## Ga$_{3}$N$_{2}$P (Imm2), Si on the P site (Si$_{P}$), 1 in 5
DFT-PBEsol results
mean density of states in a window of roughly ±0.4 eV centred on E$_{F}$: 0.114 states/eV per atom

## lanthanum aluminum oxide La$_{3}$AlO (Pm-3m), N on the O site (N$_{O}$), 1 in 8
DFT (r2SCAN) results
mean density of states in a window of roughly ±0.4 eV centred on E$_{F}$: 0.600 states/eV per atom

## YNi$_{2}$GeP (I4mm), neutral antisite Y on the Ni sublattice (Y$_{Ni}$), 25-atom cell
DFT (r2SCAN) results
mean density of states in a window of roughly ±0.4 eV centred on E$_{F}$: 0.378 states/eV per atom

## RuPt$_{2}$Ni$_{2}$Al$_{5}$ intermetallic (P4mm)
r2SCAN+rVV10 results
mean density of states in a window of roughly ±0.4 eV centred on E$_{F}$: 0.370 states/eV per atom

## hafnium zirconium tantalum selenide Hf$_{2}$Zr$_{2}$TaSe$_{10}$ (P-3m1)
HISS results
mean density of states in a window of roughly ±0.4 eV centred on E$_{F}$: 0.178 states/eV per atom

## Sc2Rh5ZnB2 (P4/mbm), N substituting for B, 1 in 8
r2SCAN+SOC results
mean density of states in a window of roughly ±0.4 eV centred on E$_{F}$: 0.342 states/eV per atom

## Nb2Se3Te (P-6m2)
MGGAC results
mean density of states in a window of roughly ±0.4 eV centred on E$_{F}$: 0.756 states/eV per atom

## Ti$_{2}$SbS (R3m), neutral Sb self-interstitial (Sb$_{i}$), 52-atom cell
DFT (LDA) results
mean density of states in a window of roughly ±0.4 eV centred on E$_{F}$: 0.764 states/eV per atom

## Tl2TiFCl4 (P4/mmm), neutral F vacancy, 32-atom cell
DFT-PBEsol results
mean density of states in a window of roughly ±0.4 eV centred on E$_{F}$: 0.425 states/eV per atom
spin polarization around the Fermi energy: 97.21 %
total magnetization of the cell: 5 μB
largest on-site spin moment: 0.939 μB

## YAu$_{8}$Al$_{4}$ intermetallic (C2/m), neutral H at an interstitial site (H$_{i}$), 26-atom cell
hybrid DFT (HSE06) results
mean density of states in a window of roughly ±0.4 eV centred on E$_{F}$: 0.266 states/eV per atom

## L12 Ni$_{3}$Ge
optB86b-vdW results
mean density of states in a window of roughly ±0.4 eV centred on E$_{F}$: 0.692 states/eV per atom

## Mo$_{3}$Al$_{8}$ intermetallic (C2/m), Ag on the Al site (Ag$_{Al}$) (site 4 of 4), 1 in 24
hybrid DFT (HSE06) results
mean density of states in a window of roughly ±0.4 eV centred on E$_{F}$: 0.189 states/eV per atom

## Ru$_{6}$CoRhAl$_{8}$ intermetallic (Cmmm)
DFT (LDA) results
remark: doubtful
mean density of states in a window of roughly ±0.4 eV centred on E$_{F}$: 0.657 states/eV per atom

## Pt2Cu5Ge (Pbam), Pd substituting for Pt, 1 in 8
hybrid DFT (HSE06) results
mean density of states in a window of roughly ±0.4 eV centred on E$_{F}$: 0.243 states/eV per atom

## Nb$_{3}$Ni intermetallic (Pm-3n)
r2SCAN+rVV10 results
mean density of states in a window of roughly ±0.4 eV centred on E$_{F}$: 1.086 states/eV per atom

## Ti6Ir7Al16 (Fm-3m), neutral Ti vacancy, 29-atom cell
DFT-PBEsol results
mean density of states in a window of roughly ±0.4 eV centred on E$_{F}$: 0.596 states/eV per atom

## calcium silver phosphide CaAg$_{4}$P$_{2}$ (P4$_{2}$/mnm)
hybrid DFT (HSE06) results
mean density of states in a window of roughly ±0.4 eV centred on E$_{F}$: 0.099 states/eV per atom

## Nb$_{3}$In intermetallic (P4/mmm)
DFT-PBEsol results
mean density of states in a window of roughly ±0.4 eV centred on E$_{F}$: 0.653 states/eV per atom
polycrystalline shear modulus in the Voigt-Reuss-Hill approximation: 63.12 GPa
E$_{Hill}$: 166.7 GPa
stiffness matrix element C11: 236.3 GPa
stiffness matrix element C12: 131.6 GPa
stiffness matrix element C13: 118.0 GPa

## Cr3Ni5 (Cmmm), neutral Cr vacancy (next to 4 Cr and 8 Ni), 32-atom cell
DFT (r2SCAN) results
remark: doubtful
mean density of states in a window of roughly ±0.4 eV centred on E$_{F}$: 1.087 states/eV per atom
spin polarization around the Fermi energy: 36.50 %
total magnetization of the cell: 22.68 μB
largest on-site spin moment: 2.888 μB

## lanthanum zinc silicide LaZnSi (P6$_{3}$/mmc)
r2SCAN+SOC results
mean density of states in a window of roughly ±0.4 eV centred on E$_{F}$: 0.565 states/eV per atom

## AuInSn intermetallic (P4$_{2}$/mmc), Ge on the Sn site (Ge$_{Sn}$), 12.5% Ge
DFT (r2SCAN) results
mean density of states in a window of roughly ±0.4 eV centred on E$_{F}$: 0.338 states/eV per atom

## aluminum zirconium carbide Al$_{4}$Zr$_{2}$C$_{5}$ (R-3m)
HSE12s results
mean density of states in a window of roughly ±0.4 eV centred on E$_{F}$: 0.107 states/eV per atom

## SnSTe (R3m), Hf substituting for Sn (3-fold site), 1 in 8
hybrid DFT (HSE06) results
mean density of states in a window of roughly ±0.4 eV centred on E$_{F}$: 0.181 states/eV per atom

## tantalum nickel phosphide Ta$_{5}$Ni$_{4}$P$_{4}$ (P-1), neutral vacant Ta site (Va$_{Ta}$) (11-fold site), 26-atom cell
DFT (r2SCAN) results
mean density of states in a window of roughly ±0.4 eV centred on E$_{F}$: 0.469 states/eV per atom

## ordered W$_{0.5}$Mo$_{0.5}$Rh (I4/mmm)
DFT-PBEsol results
mean density of states in a window of roughly ±0.4 eV centred on E$_{F}$: 0.599 states/eV per atom

## ZrTi5C6 (C2/m), neutral C vacancy (site 1 of 2), 36-atom cell
hybrid DFT (HSE06) results
mean density of states in a window of roughly ±0.4 eV centred on E$_{F}$: 0.148 states/eV per atom

## Pd$_{3}$Al intermetallic (P4/mbm)
BEEF-vdW results
remark: doubtful
mean density of states in a window of roughly ±0.4 eV centred on E$_{F}$: 0.557 states/eV per atom

## Hf5Si3 (P63/mcm)
DFT (r2SCAN) results
mean density of states in a window of roughly ±0.4 eV centred on E$_{F}$: 0.448 states/eV per atom

## molybdenum silicide MoSi$_{2}$ (Pnma), Al on the Si site (Al$_{Si}$) (10-fold site), 1 in 16
hybrid DFT (HSE06) results
mean density of states in a window of roughly ±0.4 eV centred on E$_{F}$: 0.125 states/eV per atom

## Cu2Sb-type MnAlGe (P4/nmm), In on the Al site (In$_{Al}$), 1 in 8
DFT-PBEsol results
mean density of states in a window of roughly ±0.4 eV centred on E$_{F}$: 0.557 states/eV per atom
spin polarization around the Fermi energy: -37.77 %
total magnetization of the cell: 14.11 μB
largest on-site spin moment: 1.917 μB

## UPd2Si2 (Fmmm)
HSEsol results
mean density of states in a window of roughly ±0.4 eV centred on E$_{F}$: 0.434 states/eV per atom
largest on-site spin moment: 1.969 μB
experiment: UPd2Si2 (I4/mmm): ordered moment 2.3 μB (for U)

## Hf$_{5}$TiC$_{3}$N$_{3}$ (P3m1)
hybrid DFT (HSE06) results
mean density of states in a window of roughly ±0.4 eV centred on E$_{F}$: 0.207 states/eV per atom